Computed values

| Formula | Symmetry | Case | observed | Theory | Mean atomic volume [Å³ per atom] |
|---|---|---|---|---|---|
| cubic Ag2 Cl6 Li1 Sc1 | Fm-3m | under an applied pressure of 4.5 GPa | - | PBE | 21 |
| tetragonal PbZrO$_3$ (lead(II) zirconate) | P4mm | under biaxial strain of +1.5% in the (100) plane | unstrained PbZrO3 (Pbam): volume 14.27 Å³/atom (100 K, diffraction) | PW91 | 15 |
| cubic Ag2 Ni1 Sn1 | Fm-3m | - | - | PBEsol | 16 |
| fluoroperovskite caesium calcium fluoride | - | - | - | PET-OMAD-S+D3(BJ) (machine-learned potential) | 18 |
| monoclinic Ga3 Gd1 O6 | Cm | under biaxial strain of +1.2% in the (001) plane | - | MACE-MPA-0+D3(BJ) (machine-learned potential) | 13 |
| monoclinic ordered Hf$_{0.25}$Ti$_{0.75}$O$_2$ | P2/m | under biaxial strain of -1.5% in the (001) plane | - | PBE | 11 |
| tetragonal O1 P2 Te2 | P4/nmm | - | - | MACE-MPA-0 (machine-learned potential) | 21 |
| ferrite (elemental iron) | - | - | volume 11.78 Å³/atom (298 K, diffraction) | r2SCAN | 12 |
| orthorhombic ordered Ba$_{0.5}$Sr$_{0.5}$HfO$_3$ | Amm2 | - | - | PBEsol | 14 |
| monoclinic ordered Sn$_{1.5}$Ge$_{0.5}$SiN$_4$ | Pm | under biaxial strain of -1% in the (001) plane | - | PBE | 14 |
| GaAs (gallium monoarsenide) | - | - | volume 22.59 Å³/atom (diffraction) | r2SCAN | 23 |
| HgTe | P3221 | - | HgTe (F-43m): volume 33.50 Å³/atom (diffraction) | PBE+D4 | 30 |
| trigonal C6 Hf3 Nb2 Ta1 | P-3m1 | under biaxial strain of +2.4% in the (11-20) plane | - | PET-MAD-S 1.6 (machine-learned potential) | 12 |
| CdHg2 | P6/mmm | - | - | LAK | 37 |
| rhombohedral ordered In$_{0.2}$Ga$_{0.8}$P$_{0.8}$Sb$_{0.2}$ | R3m | - | - | PBEsol | 23 |
| trigonal ordered CdS$_{0.5}$Se$_{0.5}$ | P3m1 | under biaxial strain of +2.25% in the (11-20) plane | - | Stillinger-Weber (force field) | 27 |